Bi$_3$Te$_2$S in P$\bar{3}$m1 | r2SCAN+D3(BJ)-ATM | calculated gap between filled and empty levels: 0.000 eV
sodium tantalum bismuth oxide Na$_2$TaBiO$_6$ in R3, Bi-site Ge (GeBi), 1 of 4 replaced | MN15-L (remark: doubtful) | net spin moment of the cell: 0.333 μB | largest spin moment on one atom: 0.040 μB
Zr3In in P63/mmc, Tl substituting for In (site 2 of 2), 1 in 8 | PBEsol | substitution energy: 0.5 eV
niobium iodide NbI$_5$ in P2$_1$/c, I-site S (SI) (site 2 of 5), 1 of 20 replaced | rVV10 | substitution energy: 0.8 eV
platinum zinc germanide Pt$_2$ZnGe$_2$ in P$\bar{3}$m1, (10$\bar{1}$0) slab, 11.2 Å thin film | LDA (remark: doubtful) | density of states within about 0.2 eV of the Fermi level: 0.380 states/eV per atom
TiAu$_2$Sn intermetallic in P4/mmm, neutral vacancy on the Sn sublattice (VSn), 32-atom supercell | r2SCAN | mean outward shift of the defect site's first shell of neighbours: -0.122 Å | largest shift of a host atom: 0.162 Å
In$_5$N$_2$As$_2$Sb in Cm | PET-MAD-S 1.6 (machine-learned potential) | elastic Debye temperature: 255.7 K
Y$_8$SbB$_{18}$ in R3m, pair in the middle configuration | HSE06 | density of states within about 0.4 eV of the Fermi level: 0.216 states/eV per atom
calcium germanide Ca$_5$Ge$_3$ in I4/mcm, Ge-site Si (SiGe) (8-fold site), 1 of 12 replaced | MS-PBEl (remark: doubtful: it includes the strain energy of another functional's geometry) | substitution energy: 0.5 eV
lithium uranium oxide Li$_6$UO$_6$ in R$\bar{3}$m, O-site F (FO), 1 of 24 replaced | PBEsol | substitution energy: -0.6 eV
zinc antimonide ZnSb$_2$ in P4$_3$2$_1$2 | HSE06 | calculated smallest direct gap: 1.367 eV
HfTaS2Se2 in Cm, sheet, 1 layer | HISS | calculated band gap: 0.0 eV
YSnSbO6 in P-31m | PBEsol | hole mass (harmonic mean over directions): 4.313 m_e
potassium nickel sulfide K$_2$Ni$_3$S$_4$ in Fddd | r2SCAN | volume: 21 Å³ per atom [observed: volume 20.80 Å³/atom (diffraction)]
SrPt3 in R-3m, neutral Pt vacancy (site 3 of 3), 36-atom cell, Pt-rich | HSE06 (remark: doubtful: it includes the strain energy of another functional's geometry) | formation energy: 2.0 eV
NiAuAgIn2 in P3m1, (11-20) surface, 4.4 Å film | HSE06 | calculated band gap: 0.0 eV